DFT results

Ca3ZnCu2O6 [P2/m, No. 10] by GGA-PBE → energy of formation -1.84 eV per atom
SiGe [C2/c], at 1.5 GPa by GGA-PBEsol (remark: doubtful) → mean electron mass 0.26 electron masses
As2Te2Se, sheet by HSE → calculated band gap 1.38 eV
PbAs2S4 [Pnma, No. 62], under an applied pressure of 6 GPa by GGA-PBE → volume 20.2 Å³ per atom [lab value: PbAs2S4 (Pnma) at ambient pressure: volume 23.16 Å³/atom (diffraction)]
hcp Os, +2% [11-20] uniaxial strain by r²SCAN (remark: without LO-TO splitting) → top optical phonon 220 cm⁻¹
K2BiSbF12 [Cmmm, No. 65], +3% [100] uniaxial strain by PBE+D3(BJ) → energy relative to the unstrained cell 1.169 meV/atom, uniaxial stress, positive in tension 0.741 GPa
NaC12, sheet by GGA-PBEsol (remark: doubtful) → density of states within about 0.2 eV of the Fermi level 0.096 states/eV per atom
LiHg [P-6m2] by PBE+D3(BJ) (remark: doubtful: it includes the strain energy of another functional's geometry) → energy of formation -0.28 eV per atom [lab value: LiHg (Pm-3m): formation enthalpy -20.8 kcal/mol]
Pb3ZrNb2O9 [P4/mmm, No. 123], (001) in-plane biaxial strain of -1% by r²SCAN → density of states within about 0.4 eV of the Fermi level 0.285 states/eV per atom, energy relative to the unstrained cell 3.578 meV/atom, mean in-plane stress, positive in tension -4.014 GPa
D022 TiAl3 by GGA-PBEsol → resistivity times mean free path, ρλ (in the basal plane) 14.10 10⁻¹⁶ Ω m², resistivity times mean free path, ρλ (along c) 15.16 10⁻¹⁶ Ω m²
PtNiCu2 [C2/m, No. 12], (010) in-plane biaxial strain of +3%, no out-of-plane cell relaxation by PET-OMat-S (machine-learned potential) → energy relative to the unstrained cell 25.95 meV/atom, mean in-plane stress, positive in tension 10.21 GPa
GeTe [P63/mmc, No. 194] by GGA-PBEsol → volume 27.4 Å³ per atom [lab value: GeTe (Fm-3m): volume 26.81 Å³/atom (diffraction)]
LiC [Fm-3m, No. 225] by MACE-MPA-0 (machine-learned potential) → energy relative to the Immm structure 1887 meV/atom
GeSi9 [I-4m2], -0.8% uniaxial strain along [100] by GGA-PBEsol → hole mass (harmonic mean over directions) 0.207 m_e, energy relative to the unstrained cell 0.654 meV/atom, uniaxial stress, positive in tension -1.272 GPa
Sn4SiGe5 [Imm2, No. 44], (001) in-plane biaxial strain of +3% by DFT-LDA → volume 26.7 Å³ per atom
GeSSe [P3m1] by PBE+D3(BJ) (remark: without LO-TO splitting) → top optical phonon 353 cm⁻¹